DFT results

Calculations on a sheet of In2SeS with DFT-PBEsol (remark: doubtful) yield an orientationally averaged effective hole mass (harmonic average) of 3.972 m_0.

With PBE+D3(BJ), we obtain for WVS4 (P-6m2) a ρ of 5.933 g cm⁻³, a mean NN distance of 2.374 angstrom, a lattice constant a of 3.146 angstrom, a lattice parameter c of 11.85 angstrom and a mean bond length between the W site and its 6 nearest neighbours of 2.404 angstrom.

Calculations on ZrSeTe (R3m) with optB88-vdW yield a volume of 28.9 A^3/atom.

Calculations on Pd2SrAs2 (I4/mmm) ((001) biaxial strain, ε = +1%) with DFT (r2SCAN) yield a lattice constant a of 4.439 angstrom, a lattice parameter c of 10.21 angstrom, a ρ of 7.429 g cm⁻³, a mean NN distance of 2.723 angstrom, a smallest first-neighbour distance of arsenic of 2.555 angstrom and a longest As–X distance (X = first-shell neighbor) of 2.560 angstrom. In the lab, unstrained Pd2SrAs2 (I4/mmm) shows a = 4.383, c = 10.179 Å.

Calculations on Fe2Ga2SiO8 (C2/m) with PBE+U yield a formation energy of -2.21 eV per atom.

With r²SCAN+D3(BJ), we obtain for NaSr2LaTi4O12 (P-42m) (+1.6% biaxial strain in the (001) plane) a volume of 11.9 A^3/atom.

With DFT (r2SCAN), we obtain for PtSb (P63/mmc) (initially wurtzite) an energy relative to the P63/mmc phase of 214.4 meV/atom.

With MACE-MPA-0 (machine-learned potential), we obtain for Ag3Ir3Sb2 (P4mm) a volume of 17.7 A^3/atom.

Calculations on Zn6HfSrGe3 (P-6) ((0001) biaxial strain, ε = -0.8%) with DFT-PBEsol yield a density of electronic states g(E) within roughly 0.4 eV on either side of the Fermi level of 0.262 states/eV per atom, a strain energy of 1.156 meV/atom and an average in-plane stress (σxx + σyy)/2 (tensile > 0) of -1.346 GPa.

Calculations on KOs2S6 (Fd-3m) with PET-OMat-S (machine-learned potential) yield a volume of 24.7 A^3/atom.

Calculations on ScGaO3 (Cm) with PET-OMAD-S (machine-learned potential) yield a volume of 11.1 A^3/atom.

Calculations on SbTaO4 (Cmmm) with DFT (LDA) (remark: doubtful) yield an orientationally averaged effective hole mass (harmonic average) of 1.369 m_0.

Calculations on In2SrSe4 (Cccm) with DFT-PBEsol yield an effective mass of electrons of 0.20 m_0.

Calculations on TiCa3CP2 (P-6m2) (in the Ca3TiCAs2 lattice) with DFT-PBE yield a density of electronic states g(E) within roughly 0.4 eV on either side of the Fermi level of 0.604 states/eV per atom and a highest spin moment of any atom of 0.510 Bohr magnetons.

Calculations on Ge2SiN4 (Pm) (+2% axial strain in the [010] direction) with DFT (LDA) yield a longest Si–X distance (X = first-shell neighbor) of 1.792 angstrom and an average transverse strain of -0.409 %.

Calculations on KScSn2O6 (Amm2) (at 16 GPa) with PBE0 yield a calculated band gap Eg of 4.96 eV.

With DFT-PBEsol, we obtain for NiO (R-3m) (+2.4% biaxial strain in the (11-20) plane, other dimensions held) a highest spin moment of any atom of 1.294 Bohr magnetons and an average in-plane stress (σxx + σyy)/2 (tensile > 0) of 10.54 GPa. In experiments on unstrained NiO (NaCl type, rhombohedrally distorted, R-3m), the ordered moment is 1.8 μB (for Ni).

With DFT-PBE, we obtain for tetragonal rutile SnO2 (+3% axial strain in the [001] direction) a calculated smallest valence-to-conduction band gap at the same k-point of 0.422 eV. In the lab, unstrained SnO2 (rutile, P42/mnm) shows a band gap of 3.5 eV.

With PET-OMat-S+D3(BJ) (machine-learned potential), we obtain for GaIn2Sb3 (Cmc21) a lowest zone-center optical phonon frequency (negative if imaginary) of 29.91 cm-1.

With SevenNet-l3i5 (machine-learned potential), we obtain for Al10WTa (P312) a C44 of 44.81 GPa, a VRH Poisson's ratio of 0.359, a polycrystalline longitudinal sound velocity of 5.643 km s⁻¹, a polycrystalline transverse sound velocity of 2.644 km s⁻¹ and a Debye temperature (elastic) of 353.8 K.

Calculations on ZnPbS2 (P-6m2) with hybrid DFT (HSE06) yield a calculated smallest valence-to-conduction band gap at the same k-point of 1.007 eV.

Calculations on MoNbCN (P3m1) ((0001) biaxial strain, ε = -2.4%) with WC yield a density of electronic states g(E) within roughly 0.2 eV on either side of the Fermi level of 0.249 states/eV per atom.

Calculations on rhombohedral CsGeCl3 (R3m) (+1.5% biaxial strain in the (0001) plane) with DFT-PBE yield a lattice constant a of 7.856 angstrom, a lattice parameter c of 9.583 angstrom, a ρ of 3.033 g cm⁻³, a mean NN distance of 2.709 angstrom, a smallest first-neighbour distance of cesium of 3.919 angstrom and a longest Cs–X distance (X = first-shell neighbor) of 3.938 angstrom. In the lab, unstrained CsGeCl3 (hexagonal) shows a density of 3.15 g/cm³ (298 K).

Calculations on GeSiO4 (P321) (under 3 GPa pressure) with DFT-PBEsol yield an orientationally averaged effective hole mass (harmonic average) of 2.079 m_0.

With DFT-PBE, we obtain for NbP (I41md) (-4.5% biaxial (100) strain at constant perpendicular cell length) (remark: without LO-TO splitting) a top zone-centre optical mode of 426 cm-1. In the lab, unstrained NbP (non-centrosymmetric body-centred tetragonal (NbAs type), I41md) shows a highest zone-centre phonon of 389.2 cm⁻¹ (single crystal, 300 K, polarized micro-Raman).

With DFT-PBEsol, we obtain for RbCuVN2 (P-4m2) a lattice constant a of 3.507 angstrom, a lattice parameter c of 6.408 angstrom, a ρ of 4.803 g cm⁻³ and a mean NN distance of 2.158 angstrom.

With DFT-PBE, we obtain for MnP-type NiSi (Pnma) (+2.4% uniaxial strain along [001]) a volume of 12.3 A^3/atom. In experiments on unstrained NiSi (Pnma), the volume is 12.09 Å³/atom (diffraction).

With DFT (r2SCAN), we obtain for Zr3HfO8 (Cmmm) a volume of 10.9 A^3/atom.

Calculations on PtZrS4 (C2/m) (+1.6% strain along [001], no Poisson relaxation) with rVV10 (remark: without LO-TO splitting) yield a top zone-centre optical mode of 326 cm-1.

With PET-OMat-S (machine-learned potential), we obtain for MnOsPtGa (R3m) a bulk modulus B of 203 GPa.

Calculations on Mg2SeTe (R3m) with WC yield a bulk modulus B of 41 GPa.

Calculations on MgSc2C2 (P-6m2) (+0.5% biaxial strain in the (0001) plane) with hybrid DFT (HSE06) yield a calculated band gap Eg of 0.70 eV.